Crystal  Symmetry  System  Functional  Cell volume per atom [Å3/atom]  experiment
IrAlO4  I41md  +1% uniaxial strain along [110]  MACE-MPA-0 (machine-learned potential)  10.1  -
In<sub>4</sub>AlP<sub>4</sub>Sb  Imm2  -  PET-MAD-S 1.6 (machine-learned potential)  26.2  -
Tm<sub>3</sub>PbC  Pm-3m  -  DFT (r2SCAN)  23.0  -
UIrGa<sub>5</sub>  P4/mmm  -  DFT (r2SCAN)  17.7  volume 17.96 Å³/atom (diffraction)
ScAgGa  P-6m2  -  MACE-MPA-0 (machine-learned potential)  18.8  -
Ti3CoIr2Si3  P3m1  -  DFT (PBEsol)  15.8  -
BaZn2Bi2  I4/mmm  +1% uniaxial strain along [110]  DFT (r2SCAN)  28.4  -
CsBrF<sub>2</sub>  R-3m  -  AM05  32.6  -
HfNi5As  P4/mmm  -  DFT (r2SCAN)  12.9  -
USbS  P4/nmm  -  DFT (PBEsol)  21.9  -
Zn<sub>3</sub>Sb<sub>2</sub>  C2/m  (010)-plane biaxial strain: -2.4%  PET-MAD-S 1.6 (machine-learned potential)  24.4  -
Si  Ia-3  -  hybrid DFT (HSE06)  18.2  volume 18.26 Å³/atom (diffraction)